r2SCAN+rVV10 run on inverse perovskite SnSr3O finished: density = 4.92 g/cm³, energy above competing phases = -65 meV/atom, cohesive energy = 4.17 eV/atom [measured: density 4.78 g/cm³ (perovskite type)]
r2SCAN+DMFT at 600 K with a fixed double counting run on hafnium iron silicide HfFeSi (No. 62), double counting: fixed, kelvin: 600 finished: magnetic ions' share of the states at the poorer edge of the gap by DMFT, taken as 0 if there is no gap or a wide band sets it = 0.00 %
DFT-PBEsol run on BaSr2Nb6F20 (C2/c) finished: net moment = 0.00 μB per atom
DFT-r2SCAN run on iron arsenide Fe5As4 (No. 87) finished: largest atomic moment = 2.98 μB, magnetisation = 1.00 T, size of the spin polarisation at Fermi level = 12 %, lead of parallel spins over the best other order = 6 meV per magnetic atom
r2SCAN+rVV10 run on thallium copper vanadium telluride Tl2CuVTe4 (No. 70) finished: net moment = 0.00 μB per atom
DFT-r2SCAN run on Ni2Pd4Pt3 intermetallic (No. 65) finished: energy of formation = -0.09 eV per atom
r2SCAN+rVV10 run on mercury cadmium zinc telluride Hg2CdZnTe4 (No. 82) finished: shear modulus = 16 GPa, Young's modulus = 42 GPa
DFT-r2SCAN run on hafnium gallium nitride Hf3GaN (No. 63), (0 1 1) slab finished: surface energy = 2.13 J/m²
DFT-r2SCAN run on Hf7AsO16 (No. 1) finished: shear modulus = 91 GPa, Young's modulus = 237 GPa
DFT-r2SCAN run on orthorhombic SnPd(0 1 1) surface finished: surface energy = 0.98 J/m²
r2SCAN+rVV10 run on HfGeTe (No. 129) finished: energy of formation = -0.77 eV per atom
r2SCAN+U+rVV10 run on copper(II) metasilicate (No. 10) finished: volume = 11.9 Å³ per atom [measured: CuSiO3 (R-3): volume 15.50 Å³/atom (diffraction)]
r2SCANh run on barium strontium ytterbium sulfide Ba2Sr6YbS9 (No. 162) finished: calculated band gap = 0.83 eV
DFT-r2SCAN run on copper aluminum sulfide Cu6Al19S32 (No. 111), (0 0 1) slab finished: work function = 5.48 eV
DFT-HSE06 run on lanthanum bismuth oxide La3BiO6 (No. 148) finished: calculated band gap = 3.87 eV
DFT-r2SCAN run on TlHf21GeC14Sb13 (No. 146) finished: net moment = 0.00 μB per atom
r2SCAN+rVV10 run on AlAgP2S6 (No. 5) finished: volume = 20.3 Å³ per atom
DFT-r2SCAN run on Ba2LuZrHO5 (Cm) finished: net moment = 0.00 μB per atom
a hydrogen-like model (on r2SCAN+rVV10's band mass) run on AsON (No. 31), H at an interstitial site (H_i) (remark: a hydrogen-like estimate) finished: interstitial hydrogen's donor level below the conduction-band bottom, by DD-RSH-CAM = 0.02 eV, defect's deepest level by DD-RSH-CAM, from the nearer band edge = 0.02 eV
DFT-r2SCAN run on Mg5O4Te(1 3 0) surface (No. 5) finished: surface energy = 0.28 J/m²
DFT-r2SCAN run on titanium aluminum bismuth oxide Ti7AlBi2O2 (No. 139), (0 0 1) slab finished: work function = 3.69 eV
DFT-r2SCAN run on Co3CuGa4 (Im-3m), (110) surface (remark: on the CoCuGa2 side of (110), nearest to Co) finished: barrier to splitting gaseous H2 in r2SCAN = 0.02 eV, barrier to splitting adsorbed H2 in r2SCAN = 0.09 eV, transition-state energy for splitting H2 in r2SCAN = -0.26 eV, energy of H2's fragments side by side in r2SCAN = -0.28 eV
r2SCAN+rVV10 run on scandium tin selenide Sc2SnSe4 (No. 62) finished: volume = 24.2 Å³ per atom
DFT-r2SCAN run on NaYNiGa3 intermetallic (No. 119), (0 0 1) slab, spin-unpolarized finished: surface energy = 0.25 J/m²
DFT-r2SCAN run on LiTa3N4 (Pm-3m) finished: net moment = 0.00 μB per atom
r2SCAN+rVV10 run on RbNa2Y3Hg6 (P4/nmm) finished: bulk modulus = 44 GPa
DFT-r2SCAN run on Pd2CuB (Pnma) finished: energy of formation = -0.15 eV per atom
DFT-r2SCAN run on AuVO4 (C2/c) finished: calculated least direct gap = 1.55 eV
r2SCANh run on indium rhenium nitride InRe3N6 (No. 182) finished: calculated band gap = 1.13 eV
DFT-r2SCAN run on CeCu3Mn4O12 (Im-3) finished: calculated band gap = 0.00 eV
DFT-r2SCAN run on SnZn7Mg2PbTeO16 (No. 20) finished: energy of formation = -1.72 eV per atom
DFT-r2SCAN run on lanthanum thorium selenide LaThSe2 (No. 166) finished: density = 8.06 g/cm³, energy above competing phases = 11 meV/atom, cohesive energy = 5.71 eV/atom, states at Fermi level = 0.68 per eV per atom